Computed values

| crystal | symmetry | system | method | remark | E_vac − EF [eV] | lab value |
|---|---|---|---|---|---|---|
| AgW2 (001) | Fmmm | t_film = 20.8 Å | DFT-LDA | - | 5.9 | - |
| carbon (C) | R-3m | free-standing 2D crystal, number of layers: 3 | GGA-PBE | - | 4.3 | C (P63/mmc): work function = 4.8 eV (film, 7 layers, Kelvin probe force microscopy in ultra-high vacuum) |
| MoS4Se2W2 | - | P_Se center (next to 2 Mo and 1 W) in a sheet, 1 of 6 replaced | HSE | doubtful: the k-mesh, or the interpolation on it, may be too coarse | 6.1 | - |
| Ca2N | R-3m | (11-20) surface, 5.4 Å film | GGA-PBE | - | 2.4 | Ca2N (R-3m): work function = 2.6 eV (photoemission) |
| orthorhombic nickel germanide (001) | - | t_film = 11.5 Å | GGA-PBEsol | - | 4.5 | - |
| β-Sn3N4 | P63/m | (0001) surface, 8.7 Å film | GGA-PBE | - | 5.7 | - |
| rutile iridium oxide (001) | - | t_film = 7.9 Å | GGA-PBE | - | 5.0 | - |
| ScInN2 | C2/m | (100) surface, 4.8 Å film | GGA-PBE | - | 3.1 | - |
| N2NbTi (11-20) | P3m1 | t_film = 6.4 Å | GGA-PBE | - | 3.4 | - |
| β-antimony tetroxide (001) | C2/c | t_film = 9.1 Å | revPBE | - | 5.0 | - |
| B2 CdSr (110) | - | t_film = 8.4 Å | r²SCAN | - | 2.8 | - |
| niobium arsenide (NbAs) | I4_1md | (100) face, t_film = 8.6 Å | HSE | - | 4.8 | - |
| CaSb2 | Cmcm | (100) surface, 9.1 Å film | GGA-PBEsol | - | 3.7 | - |
| RuIr | C2/m | (100) surface, 13.2 Å film | revPBE | - | 5.2 | - |
| Cu3Ni | - | film, in (111) orientation,, ~8 Å thick | GGA-PBEsol | - | 5.0 | - |
| MoRu (11-20) | P-6m2 | t_film = 6.8 Å | GGA-PBEsol | - | 4.2 | - |
| TiPtSi | Pnma | (010) surface, 7.6 Å film | GGA-PBEsol | - | 4.7 | - |
| V2MnFe | P4/mmm | (110) surface, 8.0 Å film | BLYP | - | 3.9 | - |
| MnP-type CrP | Pnma | (001) surface, 8.8 Å film | r²SCAN | doubtful | 4.9 | - |
| C2HfZr (110) | P4/mmm | t_film = 4.7 Å | GGA-PBE | - | 3.0 | - |
| GeHf2O6Sn | - | Nb_Hf center in a sheet, 1 of 6 replaced | GGA-PBEsol | doubtful | 3.6 | - |
| LiMnAs | P4/nmm | (100) surface, 7.6 Å film | GGA-PBE | not the ground state | 3.3 | - |
| Nb3S8Ta | - | free-standing 2D crystal | GGA-PBEsol | - | 6.1 | - |
| Bi2InTl (100) | Pmma | t_film = 9.7 Å | r²SCAN | - | 3.8 | - |